Bi2RuFeO6 in R3, Ni substituting for Fe, 1 in 4 by DFT-PBEsol (remark: not the ground state) => a-axis lattice constant 5.614 Å, lattice constant c 13.23 Å, mean distance between the dopant and its 6 nearest neighbours 2.051 Å, relative variation of the volume per atom -0.587 %
BN in P-6m2, Si substituting for B (site 2 of 2), 1 in 18 by rev-vdW-DF2 => a-axis lattice constant 2.526 Å, lattice constant c 6.342 Å, mean distance between the dopant and its 3 nearest neighbours 1.677 Å, relative variation of the volume per atom -0.899 %
InAu2Bi in P-6m2 by DFT-r2SCAN => a-axis lattice constant 4.453 Å, lattice constant c 5.620 Å
WSi3C4 in P3m1 by DFT-PBE => a-axis lattice constant 3.104 Å, lattice constant c 10.67 Å, mass per unit volume 5.895 g/cm^3, ⟨d_NN⟩ 1.913 Å, shortest interatomic distance 1.891 Å
InAl2P3 in P3m1, Mg dopant on an In site, 1 out of 4 by DFT-PBEsol => a-axis lattice constant 3.930 Å, lattice constant c 9.811 Å, mean distance between the dopant and its 4 nearest neighbours 2.481 Å, relative variation of the volume per atom -0.731 %
HgZnC2O6 in R-3, Li dopant on a Hg site, 1 out of 4 by DFT-PBE => a-axis lattice constant 4.865 Å, lattice constant c 16.13 Å, mean distance between the dopant and its 6 nearest neighbours 2.332 Å, relative variation of the volume per atom -2.228 %
TlAlPAs in Pmm2 by DFT-PBE => a-axis lattice constant 4.139 Å, b 4.187 Å, lattice constant c 5.947 Å
Al2NP in Pmc2_1 by DFT-r2SCAN => a-axis lattice constant 3.466 Å, b 6.040 Å, lattice constant c 5.618 Å, mass per unit volume 2.793 g/cm^3, ⟨d_NN⟩ 2.025 Å, average distance d_avg from P to the 4 nearest atoms 2.327 Å
TaMoS2Te2 in P-6m2 by PBE+D3(BJ) => a-axis lattice constant 3.368 Å, lattice constant c 12.87 Å
NiCu2Al in P2/m, Au dopant on a Cu site (next to 2 Al, 6 Cu and 4 Ni), ε_biaxial = +3.6%, strain plane (010) in the ordered-cell basis, Au doping level 6.25% by DFT-PBEsol => a-axis lattice constant 4.321 Å, b 2.631 Å, lattice constant c 4.450 Å, mean distance between the dopant and its 12 nearest neighbours 2.647 Å, relative variation of the volume per atom 0.881 %
NiCuAl in Cm by DFT-PBE => a-axis lattice constant 10.72 Å, b 2.731 Å, lattice constant c 5.203 Å, mass per unit volume 6.684 g/cm^3, ⟨d_NN⟩ 2.483 Å, lattice parameter β (conventional cell) 103.3 deg
WMoSe3Te in P3m1, Sb dopant on a Te site, 1 out of 4 by PBE+D3(BJ) => a-axis lattice constant 3.320 Å, lattice constant c 13.02 Å, mean distance between the dopant and its 3 nearest neighbours 2.780 Å, relative variation of the volume per atom -0.563 %
TiNbRu2 in P4/mmm by DFT-PBE => a-axis lattice constant 3.090 Å, lattice constant c 6.381 Å
SnSiO4 in Cmmm by DFT-PBE => a-axis lattice constant 6.327 Å, b 6.505 Å, lattice constant c 2.977 Å, mass per unit volume 5.713 g/cm^3, ⟨d_NN⟩ 1.854 Å, shortest interatomic distance 1.776 Å
Ag3Sb in Pmmn by DFT-PBE => a-axis lattice constant 4.901 Å, b 6.033 Å, lattice constant c 5.386 Å [measured: a = 4.85, b = 5.99, c = 5.24 Å (diffraction, on the paper's own axes)]
CuGaBr4 in P2/m by PBE+D3(BJ) => a-axis lattice constant 6.098 Å, b 3.755 Å, lattice constant c 6.473 Å, mass per unit volume 5.074 g/cm^3, ⟨d_NN⟩ 2.564 Å, lattice parameter β (conventional cell) 90.43 deg
GaAl4As5 in Cm, Cd substituting for Al (site 1 of 4), 25% Cd by DFT-r2SCAN => a-axis lattice constant 13.50 Å, b 4.009 Å, lattice constant c 10.02 Å, mean distance between the dopant and its 4 nearest neighbours 2.633 Å, relative variation of the volume per atom 3.951 %
BaThTe4 in C2/m, S dopant on a Te site (next to 1 Te), 1 out of 24 by DFT-r2SCAN => a-axis lattice constant 16.32 Å, b 6.488 Å, lattice constant c 10.48 Å, mean dopant–nearest-neighbour distance 2.471 Å, relative variation of the volume per atom -0.927 %
HfWO4 in Cmmm, Nb dopant on a W site, 1 out of 4 by DFT-PBEsol => a-axis lattice constant 6.774 Å, b 6.938 Å, lattice constant c 3.034 Å, mean distance between the dopant and its 6 nearest neighbours 2.061 Å, relative variation of the volume per atom 0.464 %
ScIn3O6 in R3, Sn substituting for Sc, 1 in 4 by DFT-PBEsol => a-axis lattice constant 5.490 Å, lattice constant c 14.53 Å, mean distance between the dopant and its 6 nearest neighbours 2.116 Å, relative variation of the volume per atom 1.156 %
Ge3Si in P-4m2 by DFT-PBEsol => a-axis lattice constant 3.976 Å, lattice constant c 11.22 Å, mass per unit volume 4.604 g/cm^3, ⟨d_NN⟩ 2.428 Å, closest contact distance among atoms other than hydrogen 2.414 Å
cobalt(II) selenide in P6_3/mmc by DFT-PBEsol => a-axis lattice constant 3.549 Å, lattice constant c 5.103 Å, mass per unit volume 8.227 g/cm^3, ⟨d_NN⟩ 2.414 Å, shortest interatomic distance 2.414 Å [measured: a = 3.63, c = 5.3 Å (NiAs type), density = 7.65 g/cm³ (hexagonal, 298 K)]
WSTe in P-6m2, N dopant on a S site, 1 out of 8 by rev-vdW-DF2 => a-axis lattice constant 3.315 Å, lattice constant c 13.26 Å, mean distance between the dopant and its 3 nearest neighbours 2.050 Å, relative variation of the volume per atom -1.695 %
InPb in R-3m by DFT-PBE => a-axis lattice constant 3.502 Å, lattice constant c 16.94 Å, mass per unit volume 8.915 g/cm^3, ⟨d_NN⟩ 3.473 Å, shortest interatomic distance 3.473 Å